Calculated properties

We ran PBEsol+D3 on monoclinic H3 Li1 O2 in C2/m, monoclinic and found that its V/N is 6.9 Å³ per atom. When it is measured, the volume is 7.59 Å³/atom (diffraction).

We ran AM05 on tetragonal Cu2 Ge1 La1 Sn1 in I4mm, tetragonal and found that its V/N is 19.3 Å³ per atom.

We ran HSE on cubic Hf1 Pd1 Zn2 in F-43m, cubic and found that its V/N is 16.1 Å³ per atom.

When trigonal As1 H2 O6 P1 Zr1 in P3m1, trigonal is calculated with r2SCAN+D3(BJ), the enthalpy of formation is -2.00 eV atom⁻¹.

We ran r²SCAN on monoclinic Cu1 Se2 Y1 in C2/m, monoclinic and found that its electron band mass is 0.91 m0.

We ran MS2 on monoclinic Bi2 Ca1 F10 Sr1 in C2, monoclinic (remark: doubtful: it includes the strain energy of another functional's geometry) and found that its enthalpy of formation is -2.94 eV atom⁻¹.

When BeCuGaS3 in Cm (on the lattice of BeCuGaSe3) is calculated with PBEsol+D3(BJ), the calculated E_gap is 0.61 eV.

We ran r²SCAN on cubic trisodium vanadate in P-43m, cubic and found that its calculated smallest direct gap is 4.477 eV.

We ran HSE on monoclinic Cu2 Hg1 S1 Se2 Sn1 Te1 in Cm, monoclinic and found that its maximum phonon frequency at Γ (simulation cell) is 320.4 cm⁻¹ and its energy of mixing ΔE_mix (reference states: Cu2HgSnSe3Te and Cu2HgSnS3Te, both in space group Cm) is -3.226 meV atom⁻¹.

When tetragonal magnesium germanium nitride in I-42d, tetragonal is calculated with r²SCAN, the Debye temperature ΘD from the average sound velocity is 649.7 K.

We ran GGA-PBEsol on trigonal Br2 Cl1 Rb3 in P-3m1, trigonal and found that its electron band mass is 0.38 m0.

We ran GGA-PBEsol on tetragonal Ni1 Pd4 in I4/mmm, tetragonal (uniaxially strained by +2% along [110], zero transverse strain) and found that its mean nearest-neighbor separation is 2.635 Å, its min. Ni–1NN distance is 2.562 Å and its distance from nickel to the furthest atom in its first coordination sphere is 2.744 Å.

When Sr2CaPbTe4 in P2/m is calculated with r²SCAN, the min. optical phonon freq. at Γ (imag. as negative) is 41.11 cm⁻¹, the one-third of the trace of the high-frequency dielectric tensor is 7.013 and the zero-frequency electronic refractive index (directional average) is 2.648.

We ran PET-MAD-S 1.6 (machine-learned potential) on monoclinic As1 Bi1 Cd2 Sb2 Sn2 in C2, monoclinic (remark: without LO-TO splitting) and found that its highest Γ-point phonon frequency is 204 cm⁻¹.

When CoCuPd8 in Cmmm (at 6 GPa) is calculated with r²SCAN, the min. optical phonon freq. at Γ (imag. as negative) is 91.10 cm⁻¹.

We ran SevenNet-l3i5 (machine-learned potential) on Rb2NaLuF6 in I4/m and found that its enthalpy of formation is -3.42 eV atom⁻¹.